Calculated properties

SrK₂SiO₄ (I4̄2m); HSE06; V/N 17.0 A^3/atom
β-molybdenum digermanide (I4/mmm); rVV10; V/N 16.0 A^3/atom; vs experiment: MoGe2 (Pnma): volume = 15.65 Å³/atom (diffraction)
AlCuPtAg (Pmmm); OFR2; V/N 14.2 A^3/atom
lutetium titanate (C2/m), -3% axial strain in the [001] direction; r²SCAN+SOC; V/N 14.0 A^3/atom
W2AlC (P63/mmc); optB88-vdW; V/N 13.3 A^3/atom
PbLaO₂Cl (P2₁/m); HSE06; V/N 22.9 A^3/atom
NbTa₂AsP₂ (Amm2), -2% axial strain in the [001] direction; TM; V/N 15.9 A^3/atom
CaBr₃ (P1̄); r²SCAN+SOC; V/N 33.3 A^3/atom
Ni₃Ti₂ (C2/m); r2SCAN; V/N 12.5 A^3/atom
InZnScLu (I4/mmm); PBEsol; V/N 20.9 A^3/atom
SbLaO3 (R3m); CHGNet 0.3.0 (machine-learned potential); V/N 21.5 A^3/atom
Ta3W2Co (P4/mmm); HSE03; V/N 15.9 A^3/atom
AlGa₂N₃ (I4̄m2), (110) biaxial strain, ε = -0.75%; MS2; V/N 11.3 A^3/atom
germanium tetrafluoride (I4̄3m); rVV10; V/N 15.4 A^3/atom; vs experiment: volume = 16.50 Å³/atom (diffraction)
Ta2Pd3Ru3Si4 (I4/mmm); OFR2; V/N 13.8 A^3/atom
HgCu₂GeS₂Te₂ (Fmm2), (010) biaxial strain, ε = +1.6%; PBEsol; V/N 24.0 A^3/atom